DFT results

CaInPuBr6 in P-31c was studied in DFT-HSE06, where its computed least direct gap equals 2.69 eV.
Within r2SCAN+rVV10, C8H5NO2 in P-1 is found to have a computed least direct gap of 2.48 eV.
C22H28N2O4 in P-1 was studied in DFT-HSE06, where its computed least direct gap equals 3.60 eV and its computed band gap with spin-orbit coupling equals 3.54 eV.
LiCd2GaO4 in I-4 was studied in DFT-HSE06, where its computed least direct gap equals 2.54 eV and its computed band gap with spin-orbit coupling equals 2.54 eV.
SrB2C2 in I4/mcm was studied in GW (G₀W₀@r2SCAN), where its computed least direct gap equals 1.46 eV, its quasiparticle weight at valence top equals 0.74, its quasiparticle weight at conduction bottom equals 0.76, its computed band gap with spin-orbit coupling equals 0.91 eV and its computed least direct gap with spin-orbit coupling equals 1.46 eV.
Within DFT-HSE06, Hf2ON2 in P1 is found to have a computed least direct gap of 3.15 eV, a computed band gap with spin-orbit coupling of 3.08 eV and a computed least direct gap with spin-orbit coupling of 3.15 eV.
Within GW (G₀W₀@HSE06), In3AsTe3 in Cm is found to have a computed least direct gap of 0.73 eV, a quasiparticle weight at valence top of 0.75, a quasiparticle weight at conduction bottom of 0.78, a computed band gap with spin-orbit coupling of 0.69 eV and a computed least direct gap with spin-orbit coupling of 0.69 eV.
RbGaUCl6 in P-31c was studied in DFT-HSE06, where its computed least direct gap equals 3.04 eV.
Within DFT-HSE06, ordered K0.5Li0.5MnF3 in R3 is found to have a computed least direct gap of 5.31 eV.
Within DFT-r2SCAN, tinaksite (K2NaCa2TiSi7O19(OH)) is found to have a computed least direct gap of 4.02 eV.
Within DFT-r2SCAN, Ag7NbS6 in Pc is found to have a computed least direct gap of 1.18 eV.
C6H6N4O3Pb in P21/c was studied in DFT-HSE06, where its computed least direct gap equals 3.15 eV, its computed band gap with spin-orbit coupling equals 3.08 eV and its computed least direct gap with spin-orbit coupling equals 3.10 eV.
Within DFT-HSE06, CuRuF6 in P-1 is found to have a computed least direct gap of 2.55 eV.
Dy(IO3)3·2H2O in P-1 was studied in DFT-HSE06 (remark: 4f levels left out), where its computed least direct gap equals 5.11 eV, its computed band gap with spin-orbit coupling equals 5.07 eV and its computed least direct gap with spin-orbit coupling equals 5.07 eV.
Co3MnSe4 in P-43m was studied in DFT-HSE06, where its computed least direct gap equals 1.83 eV.
Within DFT-HSE06, magnesium aluminate in R3m is found to have a computed least direct gap of 6.66 eV and a computed band gap with spin-orbit coupling of 6.65 eV.
Within DFT-HSE06, In2AlCrS6 in C2/c is found to have a computed least direct gap of 2.31 eV.
Within DFT-r2SCAN, Zn2MnS3 in Cc is found to have a computed least direct gap of 2.70 eV.
RbCeRuH6 in F-43m was studied in DFT-HSE06, where its computed least direct gap equals 3.37 eV.
Within DFT-HSE06, Ce2Te7O17Cl2 in P2/c is found to have a computed least direct gap of 2.76 eV, a computed band gap with spin-orbit coupling of 2.62 eV and a computed least direct gap with spin-orbit coupling of 2.62 eV.
CsCuAlF6 in Pnma was studied in DFT-HSE06, where its computed least direct gap equals 4.58 eV.
Within DFT-HSE06, Li3Ce3NpS8 in R-3m is found to have a computed least direct gap of 2.60 eV.
Ag2MnTi2S6 in P-31m was studied in DFT-r2SCAN, where its computed least direct gap equals 0.54 eV.
Sc2Ge2O7 in Fd-3m was studied in DFT-HSE06, where its computed least direct gap equals 5.71 eV and its computed band gap with spin-orbit coupling equals 5.60 eV.
K3BaI4 in P63/mmc was studied in DFT-HSE06, where its computed least direct gap equals 1.22 eV and its computed band gap with spin-orbit coupling equals 0.35 eV.
Sc4C3 in I-43d was studied in DFT-HSE06, where its computed least direct gap equals 1.01 eV and its computed band gap with spin-orbit coupling equals 1.01 eV.
Within DFT-HSE06, Ag2InBS4 in I-4 is found to have a computed least direct gap of 2.39 eV and a computed band gap with spin-orbit coupling of 2.14 eV.
Within DFT-r2SCAN, LaVON2 in P1 is found to have a computed least direct gap of 1.21 eV.
Within DFT-HSE06, K3HgNi2F9 in P-3m1 is found to have a computed least direct gap of 4.54 eV and a computed band gap with spin-orbit coupling of 4.45 eV.
Within DFT-HSE06, Zn4B6O13 in I-43m is found to have a computed least direct gap of 5.66 eV and a computed band gap with spin-orbit coupling of 5.48 eV. As measured, it has a band gap of 5.8 eV and a band gap of 5.71 eV (UV cutoff edge in transmission).
Within DFT-HSE06, RbSnI2Br in P21/m is found to have a computed least direct gap of 3.18 eV, a computed band gap with spin-orbit coupling of 3.02 eV and a computed least direct gap with spin-orbit coupling of 3.07 eV.
CsZnInAs2 in C2/m was studied in DFT-HSE06, where its computed least direct gap equals 1.22 eV and its computed band gap with spin-orbit coupling equals 1.12 eV.